Calculated properties

monoclinic Sc4S2TeSeCl4 (space group Cm, no. 8) / DFT-LDA / computed minimum direct band gap 0.856 eV
C2N4O4Te3 (space group C2/c), +3% uniaxial strain along [100] / vdW-DF3-opt2 / computed electronic band gap 0.69 eV
trigonal barium nickel niobate (space group P-3m1, no. 164) / HSE06 hybrid DFT / maximum local spin moment 1.745 μB [expt.: ordered moment 1.81 μB (for Ni, 2 K, neutron powder diffraction)]
2H-tungsten diselenide / r2SCAN+rVV10 / computed minimum direct band gap 1.598 eV [expt.: smallest direct gap 1.73 eV (2H)]
hexagonal vanadium digermanide (space group P6222, no. 180) / HISS / volume 13.9 Å^3/atom
monoclinic Cu2HgGeSeS2Te (space group Cm, no. 8) / PET-OMAD-S (machine-learned potential) / polycrystalline shear modulus in the Voigt-Reuss-Hill approximation 21.50 GPa / Young's modulus E in the Hill approximation 57.94 GPa / VRH Poisson's ratio 0.347 / polycrystalline longitudinal elastic wave velocity v_l 3.828 km s⁻¹ / shear sound speed (polycrystalline) 1.853 km s⁻¹ / Debye temperature from elastic wave velocities 220.5 K
tetragonal ZrNbMo2Cr4C4 (space group I4mm, no. 107) / GGA-PBEsol / near-Fermi-level density of states (DOS, window half-width ≈ 0.4 eV) 0.625 states/eV per atom
Pd3Sn7 (space group Im-3m) / r2SCAN meta-GGA / density ρ 8.414 g/cm^3 / mean NN distance 2.828 Å / a 9.683 Å / first-shell ⟨d⟩ at the Sn site 2.949 Å